Calculated properties

r2SCAN+rVV10 run on Mn2SeS [R-3m] finished: volume = 18.3 Å³ per atom
r2SCAN+rVV10 run on Rh2Ge3Se3 [R-3] finished: volume = 19.7 Å³ per atom
r²SCAN run on La5B2N6 [C2/m] finished: volume = 15.6 Å³ per atom; vs measured: volume 15.60 Å³/atom (diffraction)
r2SCAN+rVV10 run on SbN (antimony mononitride) [Pnma] finished: volume = 18.9 Å³ per atom